formula, space group, case, theory, remark, maximum zone-center phonon frequency (no LO-TO splitting) [cm^-1], experimental value
ordered Cs0.5Rb0.5Br, "R-3m, #166", under 3 GPa pressure, r²SCAN, without LO-TO splitting, 116, -
ordered In0.5Al0.25Ga0.25P0.5Sb0.5, "Cm, #8", under biaxial strain of -0.8% in the (010) plane, GGA-PBEsol, without LO-TO splitting, 370, -
AgH4MoNS4, I-4, -, r²SCAN+D3(BJ), without LO-TO splitting, 3374, -
Pb3HgSe4 (lead mercury selenide), "P4/mmm, #123", -, GFN1-xTB (tight binding), without LO-TO splitting, 185, -
Zr2InN (zirconium indium nitride), "R-3m, #166", -, GGA-PBEsol, without LO-TO splitting, 526, -
h-BN, "P63/mmc, #194", uniaxial [1-100] strain of +1.5%, rVV10, without LO-TO splitting, 1304, "unstrained BN (hexagonal, P63/mmc): highest zone-centre phonon = 1370 cm⁻¹ (Lorentz oscillator parameters from literature infrared data)"
InGa3Se4Te2, Cm, -, PET-MAD-S 1.6+D3(BJ) (machine-learned potential), without LO-TO splitting, 278, -
CaAuP, P63/mmc, -, r²SCAN, without LO-TO splitting, 239, -
Cd2Ge (cadmium germanide), "Fm-3m, #225", -, LDA, without LO-TO splitting, 135, -
Hf2TaWS4Se4, "C2/m, #12", -, r²SCAN+D3(BJ), without LO-TO splitting, 340, -
CuAu-ordered CuInS2, "P-4m2, #115", -, WC, without LO-TO splitting, 305, CuInS2 (I-42d): highest zone-centre phonon = 328 cm⁻¹ (infrared spectroscopy)
ordered Hf0.5Ti0.5Zn2, "Pmmm, #47", -, GGA-PBEsol, without LO-TO splitting, 261, -